Computed values

With HSE06, we obtain for the (0001) surface of MnFe4 (R-3m) (4.0 Å film) (remark: doubtful) a work function of 3.39 eV.

With r2SCAN, we obtain for neutral Sn on the Pt site (Sn_Pt) (site 2 of 2) in La5Pt2Sn (Fmmm) (32-atom cell, from the pure elements) a formation energy of 1.04 eV.

Calculations on neutral In on the Al site (In_Al) in ordered In0.2Ga0.4Al0.4N (Imm2) (30-atom cell, from the pure elements) with PBEsol yield a formation energy of 3.38 eV.

Calculations on the (100) surface plane of CoSn4 (P4/nbm) (6.2 Å film) with r2SCAN+rVV10 yield a net magnetic moment of 0.18 μB per atom.

With r2SCAN, we obtain for the (100) surface of CdHgSSe (Pmn21) (8.5 Å film) an ionization potential of 6.02 eV.

Calculations on neutral interstitial Bi (Bi_i) in BiIn2Pd8 (P4/mmm) (33-atom cell) with PBEsol yield a density of states within about 0.4 eV of the Fermi level of 0.416 states/eV per atom.

Calculations on Al5Ni2RuTi2 (P4/mmm) with PBEsol yield a bulk modulus of 146 GPa.

With LDA, we obtain for the (10-10) surface plane of InRhU (P-62m) (18.5 Å film) a density of states within about 0.2 eV of the Fermi level of 2.393 states/eV per atom, a spin polarisation near the Fermi level of 62.98 % and a largest spin moment on one atom of 1.919 μB.

Calculations on substitutional Al on the Sn site (Al_Sn) in Nb5Sn (C2/m) (1 in 4) with PET-OMat-S (machine-learned potential) yield a substitution energy of -0.10 eV.

With evGW0@r2SCAN, we obtain for Fe substituting for Ca in scheelite-type CaMoO4 (I41/a) (1 in 4) a calculated widest gap near the Fermi level of 3.401 eV and a calculated gap between filled and empty levels of 3.401 eV. When undoped CaMoO4 (I41/a) is measured, the band gap is 4.76 eV (single crystal, optical absorption edge).

Calculations on the (100) surface of KNa2CrO4 (I-42m) (14.4 Å film) with r2SCAN yield a largest spin moment on one atom of 0.845 μB.

With LDA (VWN), we obtain for substitutional S on the C site (S_C) in CN3Nb3Ti (Pm-3m) (1 in 4) a density of states within about 0.4 eV of the Fermi level of 0.424 states/eV per atom.

With r2SCAN, we obtain for the (101) surface plane of Cu2PdY3 (P4/mmm) (9.8 Å film) a work function of 3.47 eV.

Calculations on substitutional Mn on the Ni site (Mn_Ni) in Ba3NiO4 (R-3c) (1 in 4) with HSE06 yield a calculated widest gap near the Fermi level of 2.687 eV, a calculated gap between filled and empty levels of 2.687 eV, a net spin moment of the cell of 11 μB and a largest spin moment on one atom of 3.911 μB.

With HSE06, we obtain for SSe2Zn3 (Cc) a lattice constant a of 6.865 Å, a lattice constant b of 11.90 Å, a lattice constant c of 6.863 Å, a density of 4.853 g/cm³, a mean distance to the nearest neighbour of 2.391 Å and a β of the conventional cell of 109.4 °.

Calculations on Cu substituting for Al (site 2 of 2) in rhombohedral Al4C3 (R-3m) (1 in 16) with HSE06 yield a calculated widest gap near the Fermi level of 2.116 eV, a calculated gap between filled and empty levels of 0.000 eV and a largest spin moment on one atom of 0.308 μB. Experiment gives undoped Al4C3 (R-3m) a band gap of 2.3 eV (single crystal, optical absorption).